Within HISS, Ag4IClBr2 in I-4 is found to have a bulk modulus B of 29 GPa.
Bi₃AsSe₆ in R3m, No. 160 (+2% biaxial strain in the (0001) plane) was studied in SevenNet-0+D3(BJ) (machine-learned potential) (remark: without LO-TO splitting), where its highest-frequency Γ mode without LO–TO splitting equals 174 cm⁻¹.
Within r2SCAN meta-GGA, Zn₃Mg₃S₂Se₄ in Cm, No. 8 (remark: without LO-TO splitting) is found to have a highest-frequency Γ mode without LO–TO splitting of 349 cm⁻¹.
Within BLYP, corundum-type Mn₂O₃ is found to have a near-Fermi-level density of states (DOS, window half-width ≈ 0.2 eV) of 0.739 states/eV per atom, a spin polarization near EF of 2.05 % and a maximum spin magnetic moment on a single atom of 3.167 μB. Measurements on Mn2O3 (Pbca) find an ordered moment of 4.2 μB (for Mn, 2 K, neutron powder diffraction).